{"formula": "PdPbF6", "sg": "R-3", "case": "Cl substituting for F, 1 in 24", "xc": "HSE06", "computed largest spacing between adjacent energy levels near the Fermi level [eV]": 3.169, "computed gap between the highest occupied and lowest unoccupied levels [eV]": 3.169}
{"formula": "CsMg3CdAs3", "sg": "Pmm2", "case": "neutral As-on-Mg antisite (site 1 of 3), 32-atom cell", "xc": "B1WC", "remark": "doubtful: the moment doesn't fit the electron count, so bands are partly filled on this k-mesh", "computed largest spacing between adjacent energy levels near the Fermi level [eV]": 0.361, "computed gap between the highest occupied and lowest unoccupied levels [eV]": 0.000, "net spin magnetisation per cell [μ_B]": 0.750, "highest spin moment of any atom [μ_B]": 0.175}
{"formula": "barium bismuthate (BaBiO3)", "sg": "R3", "case": "Sn dopant on a Bi site (Sn_Bi) (site 2 of 2), 1 in 8", "xc": "mBEEF", "computed largest spacing between adjacent energy levels near the Fermi level [eV]": 1.206, "computed gap between the highest occupied and lowest unoccupied levels [eV]": 0.420}
{"formula": "Cs2NaTlF6", "sg": "Fm-3m", "case": "neutral Na interstitial (Na_i), 40-atom cell", "xc": "HSE06", "remark": "doubtful", "computed largest spacing between adjacent energy levels near the Fermi level [eV]": 4.571, "net spin magnetisation per cell [μ_B]": 1, "highest spin moment of any atom [μ_B]": 0.201}
{"formula": "rocksalt yttrium nitride", "sg": "Fm-3m", "xc": "HISS", "computed largest spacing between adjacent energy levels near the Fermi level [eV]": 1.611, "computed gap between the highest occupied and lowest unoccupied levels [eV]": 1.611, "experiment": "band gap 1.5 eV"}
{"formula": "Y3Sc2Al2N7", "sg": "R-3m", "xc": "r²SCAN", "computed largest spacing between adjacent energy levels near the Fermi level [eV]": 0.539, "computed gap between the highest occupied and lowest unoccupied levels [eV]": 0.539}
{"formula": "Ba3NiSb2O9", "sg": "P-3m1", "case": "neutral Ba vacancy (site 1 of 2), 30-atom cell", "xc": "HSE06", "computed largest spacing between adjacent energy levels near the Fermi level [eV]": 1.403, "computed gap between the highest occupied and lowest unoccupied levels [eV]": 0.055, "net spin magnetisation per cell [μ_B]": 6, "highest spin moment of any atom [μ_B]": 1.834}
{"formula": "rutile-type silica", "case": "H dopant on an O site (H_O), 25% H", "xc": "r²SCAN+D3(BJ)", "computed largest spacing between adjacent energy levels near the Fermi level [eV]": 2.928, "computed gap between the highest occupied and lowest unoccupied levels [eV]": 0.000, "experiment": "undoped SiO2 (P42/mnm): optical gap 8.75 eV (single crystal, 290 K, optical absorption threshold)"}
{"formula": "wolframite-type scandium niobate", "case": "Se dopant on an O site (Se_O) (next to 1 Nb and 2 Sc), 1 in 16", "xc": "HSE06", "computed largest spacing between adjacent energy levels near the Fermi level [eV]": 3.502, "computed gap between the highest occupied and lowest unoccupied levels [eV]": 3.502, "experiment": "undoped ScNbO4 (monoclinic wolframite-type, P2/c): band gap 4.8 eV (powder, UV-vis diffuse reflectance)"}
{"formula": "Hg2Zn2S3Te", "sg": "Pm", "case": "Br dopant on a Te site (Br_Te) (next to 3 Hg and 1 Zn), 1 in 4", "xc": "HSE06", "computed largest spacing between adjacent energy levels near the Fermi level [eV]": 0.806, "computed gap between the highest occupied and lowest unoccupied levels [eV]": 0.000}
{"formula": "Rb2MnBr4", "sg": "I4/mmm", "xc": "HSEsol", "computed largest spacing between adjacent energy levels near the Fermi level [eV]": 4.459, "computed gap between the highest occupied and lowest unoccupied levels [eV]": 4.459, "highest spin moment of any atom [μ_B]": 4.507}
{"formula": "WMo3S7Se", "sg": "Cm", "case": "neutral Se on the S site (Se_S) (site 7 of 7), 24-atom cell", "xc": "r²SCAN", "computed largest spacing between adjacent energy levels near the Fermi level [eV]": 0.965, "computed gap between the highest occupied and lowest unoccupied levels [eV]": 0.965}
{"formula": "Cu2CdSnSe3Te", "sg": "Cm", "xc": "HSE06", "remark": "doubtful", "computed largest spacing between adjacent energy levels near the Fermi level [eV]": 0.576}
{"formula": "In4Se3S", "sg": "Pm", "case": "neutral S-site vacancy (V_S), 32-atom cell", "xc": "sX-LDA", "computed largest spacing between adjacent energy levels near the Fermi level [eV]": 0.798, "computed gap between the highest occupied and lowest unoccupied levels [eV]": 0.798}
{"formula": "scheelite-type BaWO4", "sg": "I41/a", "xc": "LAK", "computed largest spacing between adjacent energy levels near the Fermi level [eV]": 5.217, "computed gap between the highest occupied and lowest unoccupied levels [eV]": 5.217}
{"formula": "Rb2NaInF6", "sg": "Fm-3m", "case": "Mg dopant on a Na site (Mg_Na), 1 in 4", "xc": "HSE06", "computed largest spacing between adjacent energy levels near the Fermi level [eV]": 7.123, "computed gap between the highest occupied and lowest unoccupied levels [eV]": 0.000}
{"formula": "Ag2SbAlS4", "sg": "P1", "xc": "HSE06", "remark": "doubtful: it relaxed to a cell whose proportions differ from the given one's by over 8%", "computed largest spacing between adjacent energy levels near the Fermi level [eV]": 2.208, "computed gap between the highest occupied and lowest unoccupied levels [eV]": 2.208}
{"formula": "Bi12SnO20", "sg": "I23", "case": "P dopant on an O site (P_O) (3-fold site), 1 in 20", "xc": "DSH", "remark": "doubtful", "computed largest spacing between adjacent energy levels near the Fermi level [eV]": 1.710, "experiment": "undoped Bi12SnO20 (I23): band gap 2.86 eV (powder, 295 K, diffuse reflectance)"}
{"formula": "In2GaAlP4", "sg": "Pm", "case": "neutral P interstitial, 32-atom cell", "xc": "HSE06", "computed largest spacing between adjacent energy levels near the Fermi level [eV]": 1.325, "computed gap between the highest occupied and lowest unoccupied levels [eV]": 0.000, "experiment": "undoped Al0.25Ga0.25In0.5P (alloy, F-43m): band gap 2.25 eV (disordered alloy, at direct-indirect crossover composition)"}
{"formula": "SrBi2O4", "sg": "C2/m", "case": "Y dopant on a Sr site (Y_Sr), 1 in 4", "xc": "r²SCAN+D3(BJ)", "computed largest spacing between adjacent energy levels near the Fermi level [eV]": 2.748, "computed gap between the highest occupied and lowest unoccupied levels [eV]": 0.000}
{"formula": "2H-gallium phosphide", "case": "Nb dopant on a Ga site (Nb_Ga), 1 in 18", "xc": "evGW@r²SCAN", "computed largest spacing between adjacent energy levels near the Fermi level [eV]": 0.851, "computed gap between the highest occupied and lowest unoccupied levels [eV]": 0.851, "experiment": "GaP (P63mc): band gap 2.19 eV (nanostructure, film, 10 K, photoluminescence excitation)"}
{"formula": "Pb4Sn2SeTe5", "sg": "P3m1", "case": "Ge dopant on a Pb site (Ge_Pb) (site 4 of 4), 1 in 12", "xc": "HISS+SOC", "computed largest spacing between adjacent energy levels near the Fermi level [eV]": 0.543, "computed gap between the highest occupied and lowest unoccupied levels [eV]": 0.543}
{"formula": "Mg2SiO4", "sg": "Fd-3m", "case": "Pt substituting for Mg, 1 in 16", "xc": "HSE06", "computed largest spacing between adjacent energy levels near the Fermi level [eV]": 3.106, "computed gap between the highest occupied and lowest unoccupied levels [eV]": 3.106, "net spin magnetisation per cell [μ_B]": 2, "highest spin moment of any atom [μ_B]": 1.327, "experiment": "undoped Mg2SiO4 (forsterite, Pnma): band gap 7.8 eV"}
{"formula": "aluminum tetraoxycarbide (Al4CO4)", "sg": "Cmc21", "case": "Ge dopant on a C site (Ge_C), 1 in 6", "xc": "HSE06", "computed largest spacing between adjacent energy levels near the Fermi level [eV]": 3.833, "computed gap between the highest occupied and lowest unoccupied levels [eV]": 3.833}
{"formula": "Mg8SiGe3", "sg": "Pm-3m", "xc": "LAK", "computed largest spacing between adjacent energy levels near the Fermi level [eV]": 0.678, "computed gap between the highest occupied and lowest unoccupied levels [eV]": 0.678}
{"formula": "Th3P4-type zirconium(IV) nitride", "xc": "AM05", "computed largest spacing between adjacent energy levels near the Fermi level [eV]": 0.688, "computed gap between the highest occupied and lowest unoccupied levels [eV]": 0.688, "experiment": "band gap 1.6 eV (cubic (c-Zr3N4))"}
{"formula": "fluorite-type uranium dinitride", "case": "C dopant on a N site (C_N), 1 in 32", "xc": "HSE06", "computed largest spacing between adjacent energy levels near the Fermi level [eV]": 1.310, "computed gap between the highest occupied and lowest unoccupied levels [eV]": 0.000}
{"formula": "tritin tetroxide (Sn3O4)", "sg": "P21/c", "case": "As dopant on an O site (As_O) (site 1 of 2), 1 in 16", "xc": "HSE06+D3(BJ)", "remark": "doubtful: the moment doesn't fit the electron count, so bands are partly filled on this k-mesh", "computed largest spacing between adjacent energy levels near the Fermi level [eV]": 1.038, "computed gap between the highest occupied and lowest unoccupied levels [eV]": 0.000, "net spin magnetisation per cell [μ_B]": 0.750, "highest spin moment of any atom [μ_B]": 0.124, "experiment": "Sn3O4 (P21/c): band gap 2.46 eV (powder, nanostructure, UV-vis diffuse reflectance)"}
{"formula": "magnesium orthogermanate (Mg2GeO4)", "sg": "R-3", "xc": "PBEsol", "computed largest spacing between adjacent energy levels near the Fermi level [eV]": 3.356, "computed gap between the highest occupied and lowest unoccupied levels [eV]": 3.356, "experiment": "Mg2GeO4 (spinel, Fd-3m): optical gap 5.1 eV (film, spectroscopic ellipsometry)"}
{"formula": "stannite-type Cu2ZnGeTe4", "xc": "HSE06", "remark": "doubtful", "computed largest spacing between adjacent energy levels near the Fermi level [eV]": 0.403}
{"formula": "ZrTiPt2Si2", "sg": "R3m", "case": "neutral Pt-site vacancy (V_Pt) (next to 4 Si, 1 Ti and 3 Zr), 24-atom cell", "xc": "HSE06", "computed largest spacing between adjacent energy levels near the Fermi level [eV]": 1.010, "computed gap between the highest occupied and lowest unoccupied levels [eV]": 1.010}
{"formula": "chalcopyrite copper aluminum ditelluride", "case": "Zn dopant on a Cu site (Zn_Cu), 1 in 8", "xc": "HSE06", "computed largest spacing between adjacent energy levels near the Fermi level [eV]": 1.968, "computed gap between the highest occupied and lowest unoccupied levels [eV]": 0.000, "experiment": "undoped CuAlTe2 (I-42d): band gap 2.06 eV"}